crystal; space group; case; theory; remark; result; experimental value
Zr2CN; R-3m; (10-10) surface, 3.8 Å film; DFT-PBE; -; electronic DOS in a window of about ±0.2 eV centered on the Fermi energy 0.330 states/eV per atom; -
ZnHgSSe; Pmm2; Cu substituting for Hg, 1 in 8; PBE+D3(BJ); doubtful: it includes the strain energy of another functional's geometry; substitution energy 0.4 eV; -
Al5Ni4Co; P4/mmm, No. 123; (110) surface plane, 8.0 Å slab; DFT-PBEsol; -; electronic DOS in a window of about ±0.2 eV centered on the Fermi energy 0.546 states/eV per atom; -
SbScSeTe2; R3m, No. 160; two-dimensional (2D) nanosheet, 2 monolayers; DFT (LDA); doubtful; valence band maximum below the vacuum level 3.6 eV; -
MnP-type IrSi; Pnma, No. 62; (100) surface plane, 5.6 Å slab; DFT-PBE; -; E_vac − EF 5.2 eV; IrSi (Pnma): work function = 5.08 eV (photoemission in UHV)
WTi2Si6; C222, No. 21; (001) surface plane, 19.4 Å slab; PET-MAD-S 1.6 (machine-learned potential); -; surface formation energy 1.8 J/m2; -
MgGeN2; R3m, No. 160; point defect V_N (q = 0) (next to 3 Ge and 1 Mg), 28-atom supercell; PBEsol+D3; -; "calculated largest Eg near the Fermi energy 0.682 eV; calculated energy of the lowest unoccupied state relative to the highest occupied state 0.000 eV"; MgGeN2 (Pna21): band gap = 4.28 eV (film, optical transmittance)
Mg2Pr; Fd-3m; neutral Mg-on-Pr antisite, 24-atom cell; DFT-PBE; -; "average nearest-neighbor outward relaxation at the defect site -0.011 Å; largest displacement magnitude among host-lattice atoms 0.012 Å"; -